DFT results

Formula; Symmetry; Case; Theory; Remark; Theoretical band gap [eV]; experiment
rhombohedral Br3 Ge1 Rb1; No. 160; -; DFT-HSE06; -; 1.3; Br3 Ge1 Rb1 (perovskite): band gap = 2.74 eV
trigonal B2 La7 N9; No. 143; -; r2SCANh; -; 1.4; -
monoclinic H1 O2 Tb1; No. 11; -; DFT-r2SCAN; 4f levels left out; 4.6; -
tetragonal Cl1 Cu2 Fe1 S2; No. 119; -; DFT-r2SCAN; -; 0.3; -
cubic Co2 Ge1 Mg1; No. 225; -; DFT-r2SCAN; -; 0.0; -
orthorhombic Cs1 Lu3 O5; No. 63; -; r2SCANh; -; 4.7; -
cubic Ba1 Pt1 Te1; No. 198; -; DFT-r2SCAN; -; 0.4; -
orthorhombic As1 Te1 Ti1; No. 71; -; DFT-HSE06; -; 0.0; -
tetragonal Ba1 Gd2 O5 Pt1; No. 127; -; DFT-PBE; -; 2.1; -
A15 V3Ir; Pm-3n; -; DFT-PBE; -; 0.0; band gap = 0 eV (A15, a metal, no gap)
scheelite-type NaBiW2O8; No. 82; -; DD-r2SCANH with spin-orbit coupling; -; 4.4; NaBiW2O8 (alloy, I41/a): band gap = 3.6 eV (10 K, optical transmission)
tetragonal Mg1 Mn2 O4; No. 141; -; DFT-r2SCAN; -; 1.4; -
tetragonal ordered K1.25Na0.75S; No. 121; -; HSEsol; -; 3.3; -
monoclinic Cs1 In1 P2; No. 4; -; DFT-HSE06; -; 2.1; -
HfTiRu2; P4/mmm; -; DFT-r2SCAN; -; 0.0; -
pyrochlore Ca2Os2O7; -; -; DFT-HSE06; -; 1.7; Ca2Os2O7 (Imma): optical gap = 0.24 eV (roughly, a direct gap, at 20 K, by linear extrapolation of optical conductivity, on a polycrystal)
kusachiite (Bi2CuO4); -; -; DFT-r2SCAN; -; 1.3; band gap = 1.7 eV
Fr2NaSbCl6; Fm-3m; -; HSEsol; -; 3.8; -
monoclinic Br4 Cl2 Mg3; No. 12; -; r2SCAN+rVV10; -; 5.4; -
double perovskite Ca2AlNbO6; -; -; DFT-HSE06; -; 5.1; -
Ag3Co(CN)6; C2/m; -; DFT-PBEsol; -; 2.6; -
Mn3CrS3Cl3; C2/m; -; DFT-PBE; -; 0.8; -
cubic Ga1 Mg1 Sc1; No. 216; -; DFT-HSE06; -; 0.2; -
orthorhombic B2 Mn2 Ni1 O6; No. 18; -; r2SCAN+U; -; 2.8; -
tetragonal Al2 Cs5 F11; No. 99; -; DFT-HSE06; -; 6.4; -
trigonal Ba2 F2 S1; No. 164; -; DFT-HSE06; -; 4.5; -
HfSnO4; I41/a; -; r2SCANh; -; 4.8; -
rhombohedral Ba2 Fe1 O6 Rh1; No. 166; -; r2SCAN+U; -; 0.0; -
CsMgP; P4/nmm; -; DFT-HSE06; -; 2.0; -
monoclinic B6 La1 Mn12; No. 12; NM calculation; DFT-r2SCAN; -; 0.0; -
orthorhombic Hg1 Lu1 Se3 Tl1; No. 63; -; DFT-HSE06; -; 2.0; -
Y6Bi2Se5S7; Pm; -; DFT-HSE06; -; 2.2; -